First-principles data

Formula  Space group  Case  Functional  Volume per atom [Å^3/atom]  experiment
hexagonal ordered Hf<sub>0.5</sub>Ti<sub>0.5</sub>N  P-6m2  -  GGA-PBE  10.8  -
orthorhombic Ge<sub>2</sub>N<sub>2</sub>O  Cmc2<sub>1</sub>  +1.6% equibiaxial strain in (001)  PET-OMat-S (machine-learned potential)  14.7  unstrained Ge2N2O (Cmc21): volume = 13.68 Å³/atom (diffraction)